First-principles data

Calculations on Al6N3PAs2 (P31m) with PET-OMAD-S (machine-learned potential) (remark: without LO-TO splitting) yield a highest optical phonon frequency at Γ of 615 1/cm. With r2SCAN+D3(BJ), we obtain for W2O3 (P63/mmc) (remark: without LO-TO splitting) a highest optical phonon frequency at Γ of 694 1/cm. Calculations on Sc2BiSe (R-3m) (on the lattice of In2BiSe) with rev-vdW-DF2 (remark: without LO-TO splitting) yield a highest optical phonon frequency at Γ of 140 1/cm. With HSE, we obtain for Ca3Sc4O9 (R-3) (remark: without LO-TO splitting) a highest optical phonon frequency at Γ of 786 1/cm. With r²SCAN, we obtain for LuAgO (P4/nmm) (remark: without LO-TO splitting) a highest optical phonon frequency at Γ of 574 1/cm. Calculations on S1 Sb2 Zn1 (R3m) with PBEsol+D3 (remark: without LO-TO splitting) yield a highest optical phonon frequency at Γ of 304 1/cm. With GGA-PBEsol, we obtain for Ag2 S1 Sc2 Se1 Te2 (P1) (cell parameters taken from Ag2In2SeSTe2) (remark: without LO-TO splitting) a highest optical phonon frequency at Γ of 333 1/cm. Calculations on Sc2 Sn2 Te5 (P-3m1) with rVV10 (remark: without LO-TO splitting) yield a highest optical phonon frequency at Γ of 215 1/cm. With PET-MAD-S 1.6 (machine-learned potential), we obtain for cesium hexafluoroaurate (CsAuF6) (R-3m) ((0001) biaxial strain, ε = +1%) (remark: without LO-TO splitting) a highest optical phonon frequency at Γ of 614 1/cm. Experimentally, unstrained CsAuF6 (R-3) has a highest zone-centre phonon of 640 cm⁻¹ (powder, infrared absorption). With GGA-PBEsol, we obtain for stannic oxide (SnO2) (Pnma) (cell parameters taken from PbO2) (remark: without LO-TO splitting) a highest optical phonon frequency at Γ of 578 1/cm. Measurements on unstrained SnO2 (rutile, P42/mnm) find a highest zone-centre phonon of 779.5 cm⁻¹ (powder, 80 K, Raman spectroscopy). Calculations on Be2SSe (P-4m2) (at 1.5 GPa) with HSE (remark: without LO-TO splitting) yield a highest optical phonon frequency at Γ of 653 1/cm. With PET-OMAD-S (machine-learned potential), we obtain for MgAg2GeS4 (I-4) (remark: without LO-TO splitting) a highest optical phonon frequency at Γ of 364 1/cm.